Computed values

Crystal & Space group & System & Functional & Result & measured \\
\hline
Te$_{2}$Se & Pnnm, #58 & - & PBEsol+D3 & computed direct band gap 0.316 eV & - \\
Ba$_{2}$Cu$_{2}$Cd$_{2}$S$_{5}$ & C2/m, #12 & uniaxial strain ∥ [001]: -1% & r2SCAN+rVV10 & computed direct band gap 1.542 eV & unstrained Ba2Cu2Cd2S5 (C2/m): band gap = 2.21 eV (UV-vis diffuse reflectance) \\
Zn$_{4}$Te$_{3}$Se & Amm2, #38 & - & HSE06 & computed direct band gap 1.846 eV & - \\
CaZn$_{2}$Ga$_{2}$N$_{4}$ & Cm, #8 & - & r2SCAN & computed direct band gap 1.377 eV & - \\
RbSrBiBr6 & P312 & - & PBEsol & computed direct band gap 3.599 eV & - \\
ZnV$_{2}$O$_{6}$ (zinc metavanadate) & Amm2, #38 & +2% (001) biaxial strain & WC & computed direct band gap 1.628 eV & unstrained ZnV2O6 (C2/m): smallest direct gap = 2.6 eV (powder, diffuse reflectance) \\
Mg$_{3}$CdSe$_{2}$Te$_{2}$ & R3m, #160 & - & HSE06 & computed direct band gap 2.076 eV; harmonic average of the effective mass of holes over crystal directions 0.441 mₑ & - \\
8H-ZnS & P63mc & at 12 GPa & optPBE-vdW & computed direct band gap 2.598 eV & ZnS (8H, P63mc) at ambient pressure: band gap = 3.83 eV \\
open-framework Si (Si24) & Cmcm & -1% biaxial strain in the (010) plane & r2SCAN & computed direct band gap 0.772 eV & unstrained Si (Cmcm): smallest direct gap = 1.51 eV (single crystal, optical absorption) \\
Mg$_{2}$CdZn$_{3}$Te$_{6}$ & P3m1, #156 & +1.6% (0001) biaxial strain & GW (G0W0 from HSE06) & computed direct band gap 2.482 eV & - \\
GeSSe & P-3m1 & - & r2SCANh & computed direct band gap 1.351 eV & - \\
CsLuS$_{2}$ & R$\bar{3}$m, #166 & - & HSE06 & computed direct band gap 3.785 eV & - \\